First-principles data

CuAu3 (Pm-3m)
functional: WC
remark: doubtful
density of states within about 0.2 eV of the Fermi level: 0.248 states/eV per atom

Ag1 Au1 In2 Pt4 (P4/mmm, tetragonal)
functional: PET-OMat-S (machine-learned potential)
formation energy: -0.32 eV per atom

Cl1 I1 O8 Pd1 (R3, rhombohedral), fixed NiO<sub>8</sub>ICl cell
functional: LDA
computed band gap: 0.15 eV

Al2 As2 Ga1 Sb1 (Imm2, orthorhombic)
functional: MACE-MPA-0+D3(BJ) (machine-learned potential)
formation energy: -0.28 eV per atom

ordered Ga<sub>0.75</sub>Al<sub>0.25</sub>P (Amm2, orthorhombic), pressurized to 6 GPa
functional: LDA
remark: doubtful
mean electron effective mass: 0.40 electron masses

Co5Pd2 (C2/m)
functional: GGA-PBEsol
net magnetic moment: 1.30 μB per atom

Al4 Ir2 Mn1 Ni1 (Cmmm, orthorhombic), fixed MnCo<sub>2</sub>NiAl<sub>4</sub> cell
functional: GGA-PBE
density of states within about 0.4 eV of the Fermi level: 0.397 states/eV per atom
spin polarisation near the Fermi level: -29.67 %
largest spin moment on one atom: 0.998 μB

Cd3 S2 Se1 (I-4m2, tetragonal)
functional: PBE+D4+U
remark: without LO-TO splitting
highest zone-center phonon frequency: 280 cm⁻¹

Hf2 La1 Na1 O6 (P4/mmm, tetragonal), pressurized to 3 GPa
functional: PBE0@PBE
computed band gap: 6.07 eV

CSi3 (P-4m2)
functional: GGA-PBEsol
density of states at the Fermi level: 0.140 states/eV per atom

Ge1 O4 W1 (Cmmm, orthorhombic)
functional: AM05
density of states within about 0.2 eV of the Fermi level: 0.289 states/eV per atom

Sr2Fe2F9 (P21)
functional: r²SCAN
largest spin moment on one atom: 4.160 μB

rock-salt hafnium carbide, +1% biaxial strain parallel to (001)
functional: PET-OMAD-S (machine-learned potential)
energy relative to the unstrained cell: 4.045 meV/atom
mean in-plane stress, positive in tension: 5.249 GPa

MnIrAl2 (P4/mmm)
functional: SevenNet-0 (machine-learned potential)
elastic constant C44: 82.91 GPa
Poisson's ratio (Hill average): 0.340
longitudinal speed of sound in a polycrystal: 5.330 km/s
transverse speed of sound in a polycrystal: 2.622 km/s
elastic Debye temperature: 368.4 K

Ag1 La1 Pb1 Sb1 (P4/nmm, tetragonal), +4.5% biaxial strain parallel to (110)
functional: LDA
volume: 27.1 Å³ per atom

NaCl-type cesium chloride
functional: GGA-PBEsol
volume: 41.0 Å³ per atom
measured: volume 43.24 Å³/atom (diffraction)

Ge1 O8 Si1 Sn2 (C2, monoclinic), -3% strain applied along the [100] axis
functional: RPBE
computed smallest direct gap: 2.391 eV

Al1 C1 N2 Ta2 (Pm, monoclinic)
functional: MACE-MPA-0 (machine-learned potential)
remark: without LO-TO splitting
highest zone-center phonon frequency: 537 cm⁻¹

Al1 N6 Sc5 (C2/m, monoclinic)
functional: SevenNet-0 (machine-learned potential)
shear modulus (Hill average): 110.1 GPa
Young's modulus (Hill average): 278.2 GPa

diamond cubic silicon
functional: revPBE
Poisson's ratio (Hill average): 0.209
Vickers hardness (empirical estimate): 9.351 GPa
longitudinal speed of sound in a polycrystal: 8.662 km/s
transverse speed of sound in a polycrystal: 5.253 km/s
elastic Debye temperature: 628.6 K
measured: Poisson's ratio 0.28 (diamond cubic, 300 K, (100) orientation), microindentation hardness 1150 kgf/mm², longitudinal speed of sound 8.4 km/s (298 K), transverse speed of sound 5.34 km/s, Debye temperature 645 K (single crystal, 280 K)

perovskite potassium cobalt fluoride (Pm-3m, cubic)
functional: LDA
net magnetic moment: 0.60 μB per atom

Mo1 Nb3 Ru5 Ti1 (Pm, monoclinic)
functional: GGA-PBE
mean distance from the Mo site to its 14 nearest neighbours: 2.877 Å

Au1 Sn4 (Ccce, orthorhombic), fixed NiSn<sub>4</sub> cell
functional: GGA-PBE
remark: doubtful
density of states within about 0.2 eV of the Fermi level: 0.373 states/eV per atom

samarium arsenate (I4<sub>1</sub>/a, tetragonal)
functional: GGA-PBEsol
net magnetic moment: 0.83 μB per atom

ordered In<sub>0.5</sub>Al<sub>0.5</sub>Sb (P-4m2, tetragonal), pressurized to 8 GPa
functional: PBE+SOC
volume: 28.9 Å³ per atom

Ge1 Mn2 O6 Pb1 (P4mm, tetragonal)
functional: LAK
largest spin moment on one atom: 2.846 μB

Al1 Ga1 In2 Se6 (P-6m2, hexagonal)
functional: MACE-MPA-0 (machine-learned potential)
volume: 25.3 Å³ per atom

ordered Zr<sub>0.5</sub>Ti<sub>0.5</sub>H (Pmmm, orthorhombic), +3% strain applied along the [010] axis
functional: RPBE
density of states within about 0.2 eV of the Fermi level: 0.633 states/eV per atom
mean Fermi velocity: 2.653 10⁵ m/s
energy relative to the unstrained cell: 3.947 meV/atom
uniaxial stress, positive in tension: 3.245 GPa

ordered Hf<sub>0.5</sub>Zr<sub>0.5</sub>S<sub>2</sub> (Pc, monoclinic), fixed HfTiS<sub>4</sub> cell
functional: SCAN
hole mass (harmonic mean over directions): 0.464 m_e

Pt6 S1 Te5 (Cm, monoclinic)
functional: GGA-PBEsol
shortest distance from S to its first shell of neighbours: 2.342 Å
longest distance from S to its first shell of neighbours: 2.345 Å

N3 Ru4 (I4/mmm, tetragonal)
functional: GGA-PBEsol
density of states within about 0.2 eV of the Fermi level: 1.078 states/eV per atom

Hf1 Nb1 O6 Sr2 (P4/mmm, tetragonal)
functional: r²SCAN
remark: doubtful: it includes the strain energy of another functional's geometry
formation energy: -3.35 eV per atom